Cu3TeS3Cl in No. 160, -0.8% equibiaxial strain in (0001) / PBE / atomic volume 20 Å³ per atom; vs experimental value: unstrained Cu3TeS3Cl (R3m): volume 20.25 Å³/atom (diffraction)
AlTaO4 (aluminum orthotantalate) in No. 65 / LDA / calculated minimum direct energy gap 1.754 eV
hexagonal trisodium antimonide in No. 194, +0.75% equibiaxial strain in (0001) / PET-OMAD-S (machine-learned potential) / strain energy per atom 0.540 meV atom⁻¹ / mean biaxial stress (tension positive) 0.392 GPa
VPdTe2S2 in P2/m / PET-OMat-S (machine-learned potential) / atomic volume 22 Å³ per atom
NaCl-type cadmium(II) sulfide / BLYP / atomic volume 22 Å³ per atom; vs experimental value: CdS (F-43m): volume 24.81 Å³/atom (diffraction)
ordered Tl3Si0.5Ge0.5F7 in No. 65, -1.2% equibiaxial strain in (100) / PBE / calculated E_gap 3.5 eV
Hf3NbO8 (hafnium niobium oxide) in No. 221, +3% equibiaxial strain in (001) / r2SCAN / atomic volume 11 Å³ per atom
TiCoSi (titanium cobalt silicide) in No. 189, +2% uniaxial strain parallel to [1-100] / PBEsol / atomic volume 13 Å³ per atom